We ran DFT-PBEsol on LuAlO3 (I4/mcm) and found that its calculated energy gap is 3.94 eV.
When BaAs2 (P6/mmm) is calculated with DFT-PBEsol, the calculated energy gap is 0.00 eV.
We ran DFT-r2SCAN on hexagonal ZnTe (P6_3mc) (biaxial ε_∥ = +0.5%, (0001) plane) and found that its calculated energy gap is 1.66 eV. In the lab, ZnTe (P63mc) shows a band gap of 2.3 eV (nanostructure, micro-photoluminescence of single nanowires at room temperature).
When Ti2VWMn4 (R-3m) is calculated with revPBE, the calculated energy gap is 0.00 eV.
We ran DFT-PBEsol on In2AuSb3 (P-3m1) (using the In2GaSb3 cell parameters) and found that its calculated energy gap is 0.00 eV.
When In2GaAl2Sb5 (Cm) (biaxial ε_∥ = -1.5%, (001) plane) is calculated with rSCAN, the calculated energy gap is 0.78 eV.
When Ge7Si (Cmm2) (biaxially strained by +2% in the (001) plane, cell otherwise fixed) is calculated with GFN1-xTB (tight binding), the calculated energy gap is 0.00 eV.
When HfTi3Si8 (Imm2) (under +1.5% shear between [001] and [010]) is calculated with DFT-PBE, the calculated energy gap is 0.00 eV.
When HgZnS2 (Cm) is calculated with DFT-r2SCAN, the calculated energy gap is 0.88 eV.
When SnGeTe2 (R-3m) (under +4.5% shear between [1-100] and [0001]) is calculated with DFT-PBEsol, the calculated energy gap is 0.00 eV.
When BC2N (Pmm2) is calculated with revPBE, the calculated energy gap is 1.84 eV. In experiments on BC2N (phase not stated), the band gap is 2.0 eV.
When ScBiMn2O6 (R3) is calculated with DFT-PBE (remark: doubtful: so small a gap may close between the k-points), the calculated energy gap is 0.02 eV.